SCAN predicts that disodium telluride (Na2Te) (No. 225) has a cell volume per atom of 31.6 Å³ per atom. Experiment gives it a volume of 32.42 Å³/atom (diffraction).
r2SCAN gives cesium vanadium trioxide (CsVO3) (No. 57) an energy required to separate the solid into free neutral atoms of 5.32 eV per atom.
revTPSS gives YCo3B2 (No. 191) an a of 4.950 angstrom and a c-axis lattice parameter of 2.985 angstrom. In the lab, it shows a = 5.032, c = 3.025 Å (X-ray diffraction).
r2SCAN0 predicts that BaCu2GeS4 (No. 152) has a theoretical smallest direct gap of 3.53 eV. As measured, BaCu2GeS4 (P3121) has a band gap of 2.47 eV (powder).
r2SCAN predicts that rock-salt lithium fluoride (r2SCAN-D4 optimized structure) (remark: of the electrons alone, at long wavelengths) has a refraction index of 1.41 and a birefringence of 0.000. Measurements on it find a refractive index of 1.3832 (at 1500 nm, 296.75 K).
HSE06+D3 predicts that zinc-blende indium monoantimonide has a bulk elastic modulus of 51 GPa. Experimentally, InSb (F-43m) has a bulk modulus of 47.4 GPa (zincblende).
OFR2 predicts that monoclinic chromous sulfide has a formation energy per atom of -0.63 eV per atom. As measured, it has a formation enthalpy of -155.65 kJ/mol (monoclinic, 298 K).
HSE06 with spin-orbit coupling gives chernovite (yttrium orthoarsenate) (single point on the r2SCAN geometry) a theoretical bandgap of 6.11 eV.
diffusion Monte Carlo gives m-lithium zirconium oxide (single point on the r2SCAN geometry) an energy required to separate the solid into free neutral atoms of 5.97 eV per atom.
r2SCAN0 predicts that BaTe4O9 (No. 15) has a theoretical smallest direct gap of 5.54 eV.
vdW-DF3-opt2 predicts that half-Heusler MnNiSb (No. 216) has an a of 5.867 angstrom. In the lab, it shows a = 5.92 Å (C1_b half-Heusler).
PBE0 gives CaSnO3 (Pnma) a formation energy per atom of -2.32 eV per atom.